First-principles data

Compound & Symmetry & System & Theory & Remark & Result & lab value \\
\hline
orthorhombic GaIn$_{3}$N$_{4}$ & Pmm2, orthorhombic & - & GGA-PBE & - & ρ 6.765 g/cm³; nearest-neighbor distance averaged over all atoms 2.086 Å; lattice parameter along the a axis 3.669 Å; unit-cell parameter b 4.920 Å; unit-cell edge length c 6.394 Å; avg. 1NN shell distance (In site) 2.210 Å & - \\
MgO & Fm-3m & +2% uniaxial strain along [111] & HSE06@PBE & - & calculated bandgap 6.30 eV & unstrained MgO (cubic, Fm-3m): band gap = 7.5 eV \\
trigonal ScBP$_{2}$ & P$\bar{3}$m1, trigonal & +1.5% uniaxial strain along [0001] & DFT-LDA & - & density of states N(E) averaged over approximately E$_{F}$ ± 0.2 eV 0.488 states/eV per atom & - \\
InSbSeTe$_{2}$ & - & freestanding sheet & PW91 & - & ionization potential (IP) 5.08 eV & - \\
rhombohedral Sc$_{4}$In$_{3}$N$_{7}$ & R$\bar{3}$m, rhombohedral & - & GGA-PBE & - & V/N 12.1 Å3/atom & - \\
FeCoNi & P3m1 & - & DFT-LDA & - & magnetization M 1.56 μ_B/atom & Fe0.3333Co0.3333Ni0.3333 (alloy, Fm-3m): saturation moment per atom = 1.7 μB (5 K, SQUID magnetometry) \\
orthorhombic strontium zirconate & Pnma, orthorhombic & +1.5% biaxial strain in the (001) plane & GGA-PBEsol & - & E$_{strain}$ 5.056 meV/atom; direction-averaged in-plane stress σ$_{ip}$ (positive for tension) 3.977 GPa & - \\
clinoenstatite (MgSiO3) & P21/c & +1.12% shear strain between [010] and [001] & GGA-PBE & doubtful & directionally averaged hole effective mass (harmonic mean) 6.902 m₀ & - \\
hcp Cu & P63/mmc & +3% uniaxial strain along [11-20], other dimensions held & GGA-PBE & - & calculated bandgap 0.00 eV & unstrained Cu (Fm-3m): band gap = 0 eV (a metal, no gap) \\
rhombohedral VCr$_{2}$AlO$_{6}$ & R3, rhombohedral & - & PW91 & not the ground state & magnetization M 0.80 μ_B/atom & - \\
trigonal SiGe & P3m1, trigonal & - & r²SCAN & - & calculated lowest direct band-gap energy E$_{dir}$ 0.846 eV & - \\
cubic aluminum fluoride & Pm$\bar{3}$m, cubic & - & GGA-PBEsol & - & lattice parameter along the a axis 3.608 Å; ρ 2.969 g/cm³; nearest-neighbor distance averaged over all atoms 1.804 Å; minimum first-shell coordination distance d$_{min}$ of F 1.804 Å; longest F bond length in the first coordination shell 1.804 Å & AlF3 (trigonal, R-3c): density = 3.1 g/cm³ \\
GeSi3 & P3m1 & -1.2% biaxial strain in the (0001) plane & GGA-PBE & - & directionally averaged hole effective mass (harmonic mean) 0.205 m₀; E$_{strain}$ 4.029 meV/atom; direction-averaged in-plane stress σ$_{ip}$ (positive for tension) -2.593 GPa & - \\
tetragonal TiZrO$_{4}$ & I4$_{1}$/a, tetragonal & - & PW91 & - & relative energy E$_{rel}$ (reference: R$\bar{3}$m structure) -174.5 meV/atom & - \\
NiCrS$_{2}$Br$_{2}$ & - & freestanding sheet & GGA-PBEsol & doubtful & spin polarization near E$_{F}$ -39.01 % & - \\
tetragonal Al$_{2}$Ir & P4/mmm, tetragonal & - & r²SCAN & - & density of states N(E) averaged over approximately E$_{F}$ ± 0.2 eV 0.265 states/eV per atom & - \\
rhombohedral In$_{5}$Al$_{2}$Sb$_{7}$ & R3m, rhombohedral & - & MACE-MPA-0 (machine-learned potential) & - & min. optical phonon freq. at Γ (imag. as negative) 20.16 1/cm & - \\
orthorhombic K$_{4}$AgCl$_{5}$ & Immm, orthorhombic & - & PW91 & - & V/N 29.3 Å3/atom & - \\
rhombohedral indium monoselenide & R3m, rhombohedral & - & CHGNet 0.3.0+D3(BJ) (machine-learned potential) & without LO-TO splitting & highest phonon wavenumber at q = 0 (without LO–TO splitting) 166 1/cm & highest zone-centre phonon = 225 cm⁻¹ (γ (3R), single crystal, A1 nonpolar mode, Raman scattering) \\
trigonal W$_{2}$Mo & P$\bar{3}$m1, trigonal & -0.75% biaxial strain in the (0001) plane & GGA-PBEsol & - & density of states N(E) averaged over approximately E$_{F}$ ± 0.2 eV 0.494 states/eV per atom; mean Fermi velocity ⟨v$_{F}$⟩ 8.039 10⁵ m/s; E$_{strain}$ 3.121 meV/atom; direction-averaged in-plane stress σ$_{ip}$ (positive for tension) -4.086 GPa & - \\
rhombohedral MnZrO$_{3}$ & R$\bar{3}$, rhombohedral & - & rigid-ion Morse (force field) & - & V/N 12.7 Å3/atom & - \\
orthorhombic La$_{2}$YScO$_{6}$ & Amm2, orthorhombic & at 15 GPa & r²SCAN & doubtful & electron effective mass 2.37 m₀ & - \\
half-Heusler YAuSn & F-43m & - & GGA-PBE & - & bulk modulus K 81 GPa & - \\
Hf2N2O & Cmc21 & - & GGA-PBEsol & - & calculated bandgap 3.30 eV & - \\
In2Al4NSb5 & P3m1 & - & MACE-MPA-0 (machine-learned potential) & - & V/N 28.6 Å3/atom & - \\
3R-silver indium oxide & - & - & DFT-LDA & - & min. optical phonon freq. at Γ (imag. as negative) 87.80 1/cm & - \\
ZrSe2 & P42/nmc & - & GGA-PBEsol & - & V/N 23.3 Å3/atom & - \\
KInSTe & Pmm2 & - & r²SCAN & - & formation energy per atom -0.87 eV atom⁻¹ & - \\
Ba2FeNbO6 & Fm-3m & - & DFT-LDA & doubtful: it includes the strain energy of another functional's geometry & formation energy per atom -2.97 eV atom⁻¹ & - \\
monoclinic sulfur & C2/m, monoclinic & - & PET-MAD-S 1.6 (machine-learned potential) & - & V/N 19.8 Å3/atom & S (Fddd): volume = 25.76 Å³/atom (298 K, diffraction) \\
monoclinic Pt$_{4}$GeSi & C2/m, monoclinic & - & PET-OMat-S (machine-learned potential) & without LO-TO splitting & highest phonon wavenumber at q = 0 (without LO–TO splitting) 355 1/cm & - \\
monoclinic Sr$_{2}$HfSnO$_{6}$ & C2/m, monoclinic & - & GGA-PBE & - & lattice parameter along the a axis 10.03 Å; unit-cell parameter b 5.807 Å; unit-cell edge length c 5.826 Å; ρ 6.829 g/cm³; nearest-neighbor distance averaged over all atoms 2.171 Å; β angle of the conventional unit cell 125.5 ° & - \\